DFT results

VTi2SiC4 (space group P3m1)
functional: DFT-r2SCAN
remark: without LO-TO splitting
top optical phonon: 786 cm-1

LaSc2In3 (space group P4/mmm, no. 123)
functional: DFT-PBEsol
remark: without LO-TO splitting
top optical phonon: 197 cm-1

CsGeSe3 (space group P-1, no. 2)
functional: DFT-PBEsol
remark: without LO-TO splitting
top optical phonon: 302 cm-1

BaTiAs2 (space group P63/mmc, no. 194)
functional: SevenNet-0 (machine-learned potential)
remark: without LO-TO splitting
top optical phonon: 224 cm-1

In4GaAsSb4 (space group R3m, no. 160), pressurized to 1.5 GPa
functional: DFT-r2SCAN
remark: without LO-TO splitting
top optical phonon: 218 cm-1

GaAlAsSb (space group Pmc21, no. 26), under biaxial strain of +0.5% in the (100) plane
functional: PET-MAD-S 1.6+D3(BJ) (machine-learned potential)
remark: without LO-TO splitting
top optical phonon: 357 cm-1

Ba6Sr2MgCa3 (space group Imm2), -0.75% uniaxial strain along [100]
functional: DFT-r2SCAN
remark: without LO-TO splitting
top optical phonon: 122 cm-1

MoPdNi2Ge2 (space group P4mm, no. 99), uniaxial strain ∥ [001]: -1.5%
functional: DFT-PBEsol
remark: without LO-TO splitting
top optical phonon: 291 cm-1

BrCl (space group Cmcm), +0.5% biaxial strain in the (100) plane
functional: rVV10
remark: doubtful: it relaxed to a cell whose proportions differ from the given one's by over 8%; without LO-TO splitting
top optical phonon: 258 cm-1

MgGa2Se4 (magnesium gallium selenide) (space group P-42m, no. 111)
functional: DFT-HSE06
remark: without LO-TO splitting
top optical phonon: 295 cm-1

beta-Nb2N (space group P-31m)
functional: PET-OMat-S (machine-learned potential)
remark: without LO-TO splitting
top optical phonon: 560 cm-1

La2Ni2O3N (space group Fmmm, no. 69)
functional: MACE-MPA-0 (machine-learned potential)
remark: without LO-TO splitting
top optical phonon: 528 cm-1

MgHgZn2Se4 (space group P3m1, no. 156)
functional: DFT-r2SCAN
remark: without LO-TO splitting
top optical phonon: 308 cm-1

V4GaSi (space group P4/mmm, no. 123)
functional: DFT-HSE06
remark: without LO-TO splitting
top optical phonon: 394 cm-1

AgHg2GaS4 (space group I-42m, no. 121)
functional: DFT-HSE06
remark: without LO-TO splitting
top optical phonon: 335 cm-1

Sc3C2 (space group R-3m)
functional: DFT-PBEsol
remark: without LO-TO splitting
top optical phonon: 601 cm-1

ZnWO4 (space group P2/c), +1% uniaxial strain along [010]
functional: MACE-MPA-0+D3(BJ) (machine-learned potential)
remark: without LO-TO splitting
top optical phonon: 853 cm-1
observed: unstrained ZnWO4 (P2/c): highest zone-centre phonon = 906.9 cm⁻¹ (Raman scattering)

KPd2P2 (space group I4/mmm, no. 139)
functional: PET-MAD-S 1.6 (machine-learned potential)
remark: without LO-TO splitting
top optical phonon: 298 cm-1

Mg2CoSn (space group P63/mmc, no. 194)
functional: MACE-MPA-0 (machine-learned potential)
remark: without LO-TO splitting
top optical phonon: 283 cm-1

anatase-type zirconium dioxide
functional: DFT-r2SCAN
remark: without LO-TO splitting
top optical phonon: 619 cm-1
observed: ZrO2 (monoclinic, P21/c): highest zone-centre phonon = 757 cm⁻¹ (highest Raman-active mode, Raman spectroscopy)

SnCd2ZnO4 (space group Imma)
functional: MACE-MPA-0 (machine-learned potential)
remark: without LO-TO splitting
top optical phonon: 431 cm-1

PtNiSi (space group P42/mmc, no. 131)
functional: DFT-PBEsol
remark: without LO-TO splitting
top optical phonon: 429 cm-1

CaLaPd2Sb2 (space group P-3m1, no. 164), with the lattice vectors of BaLaPd2Sb2
functional: DFT-PBEsol
remark: without LO-TO splitting
top optical phonon: 188 cm-1

ZrMn2O6 (space group P-31m, no. 162), pressurized to 5 GPa
functional: DFT-PBEsol
remark: not the ground state; without LO-TO splitting
top optical phonon: 776 cm-1